DFT results

| Formula | Space group | Theory | Remark | Result | measured |
|---|---|---|---|---|---|
| cubic CoRh2Zn | Fm-3m | r2SCAN meta-GGA | - | maximum on-site magnetic moment 2.44 Bohr magnetons; net magnetization 0.85 T; absolute spin polarisation at the Fermi level 81 %; ferromagnetic stabilization energy relative to the lowest competing magnetic order 80.1 meV per magnetic atom | - |
| rhombohedral Mn5O8 | R-3m | r2SCAN+U | - | maximum on-site magnetic moment 4.26 Bohr magnetons; net magnetization 0.68 T; ferromagnetic stabilization energy relative to the lowest competing magnetic order -19 meV per magnetic atom | Mn5O8 (C2/m): ordered moment = 3.8 μB (for Mn, 9 K, neutron powder diffraction) |
| tetragonal Sr3Cr4O7 | I4/mmm | r2SCAN+U | - | maximum on-site magnetic moment 2.89 Bohr magnetons; net magnetization 0.00 T; absolute spin polarisation at the Fermi level 0.0 %; ferromagnetic stabilization energy relative to the lowest competing magnetic order -204 meV per magnetic atom | - |
| hexagonal Nb2Re2Fe3 | P6/mmm | r2SCAN meta-GGA | - | maximum on-site magnetic moment 2.58 Bohr magnetons; net magnetization 0.00 T; absolute spin polarisation at the Fermi level 0.0 %; ferromagnetic stabilization energy relative to the lowest competing magnetic order -84 meV per magnetic atom | - |
| hexagonal YPt5 | P63mc | r2SCAN meta-GGA | the magnetic order is undecided | maximum on-site magnetic moment 0.10 Bohr magnetons; net magnetization 0.05 T; absolute spin polarisation at the Fermi level 4 %; ferromagnetic stabilization energy relative to the lowest competing magnetic order 0.8 meV per magnetic atom | - |
| monoclinic Na6Mn5Se8 | C2 | r2SCAN meta-GGA | the magnetic order is undecided | maximum on-site magnetic moment 4.22 Bohr magnetons; net magnetization 0.12 T; ferromagnetic stabilization energy relative to the lowest competing magnetic order -245 meV per magnetic atom | - |
| Li2GeVO5 | P4/nmm | GGA-PBEsol | - | maximum on-site magnetic moment 0.66 Bohr magnetons; net magnetization 0.00 T; ferromagnetic stabilization energy relative to the lowest competing magnetic order -1 meV per magnetic atom | - |
| monoclinic CaIrNbO6 | P21 | r2SCAN+rVV10 | - | maximum on-site magnetic moment 0.79 Bohr magnetons; net magnetization 0.21 T; absolute spin polarisation at the Fermi level 98 %; ferromagnetic stabilization energy relative to the lowest competing magnetic order 45 meV per magnetic atom | - |
| cubic MnNiRuSi | F-43m | r2SCAN meta-GGA | - | maximum on-site magnetic moment 3.60 Bohr magnetons; net magnetization 1.18 T; absolute spin polarisation at the Fermi level 57 %; ferromagnetic stabilization energy relative to the lowest competing magnetic order 53.7 meV per magnetic atom | - |
| K2MnTiBr6 | Pmc21 | r2SCAN+U+rVV10 | the magnetic order is undecided | maximum on-site magnetic moment 4.53 Bohr magnetons | - |
| monoclinic Ba3InN | C2/m | r2SCAN+rVV10 | - | maximum on-site magnetic moment 0.54 Bohr magnetons; net magnetization 0.00 T; absolute spin polarisation at the Fermi level 0.0 %; ferromagnetic stabilization energy relative to the lowest competing magnetic order -102.8 meV per magnetic atom | - |
| cubic FeRh4Al3 | Im-3m | GGA-PBE | - | maximum on-site magnetic moment 3.10 Bohr magnetons; net magnetization 0.00 T; absolute spin polarisation at the Fermi level 0.0 %; ferromagnetic stabilization energy relative to the lowest competing magnetic order -132 meV per magnetic atom | - |